Calculated properties

revTPSS gives SrPbTi2O6 (P4/mmm, no. 123) (+0.75% biaxial strain in the (001) plane) (remark: doubtful: the result may have an error that comes from the set-up or the analysis) a me* of 0.63 m₀. MACE-MPA-0 (machine-learned potential) gives Li2PtOsO6 (R-3) (-3% biaxial strain in the (0001) plane) an elastic strain energy of 12.18 meV/atom and an average in-plane stress (tensile positive) of -6.463 GPa. PBE+D3(BJ) gives TiPt2S6 (P-3m1, no. 164) a density ρ of 6.486 g/cc, an avg. NN distance rNN of 2.401 Å, a lattice constant a of 3.514 Å, a c lattice constant of 15.10 Å and a Pt-site bond length averaged over the 6 nearest neighbours of 2.379 Å. revPBE predicts that zinc monoxide (F-43m, no. 216) has a calculated minimum vertical band gap of 0.730 eV. As measured, ZnO (F-43m) has a band gap of 3.27 eV (zinc blende). rSCAN predicts that Li5TaO5 (C2/m) (-0.8% uniaxial strain along [100]) has a cell volume per atom of 9.6 Å³/atom. Tersoff (force field) gives ordered Ge0.8Si0.2 (C2/m, no. 12) (-1.6% biaxial strain in the (100) plane) a cell volume per atom of 21.5 Å³/atom. DFT (PBEsol) gives CoPdCu (P-3m1, no. 164) (+0.75% biaxial strain in the (0001) plane) a density of electronic states g(E) within roughly 0.2 eV on either side of the Fermi level of 0.947 states/eV per atom, a spin polarization near the Fermi level of -63.19 %, a largest single-site spin moment (m_max) of 1.859 μ_B and an elastic strain energy of 1.150 meV/atom. PBE+D3 predicts that LiC (Immm) (-1.2% biaxial strain in the (001) plane) has a cell volume per atom of 11.3 Å³/atom. Experimentally, unstrained LiC (Immm) has a volume of 11.99 Å³/atom (diffraction).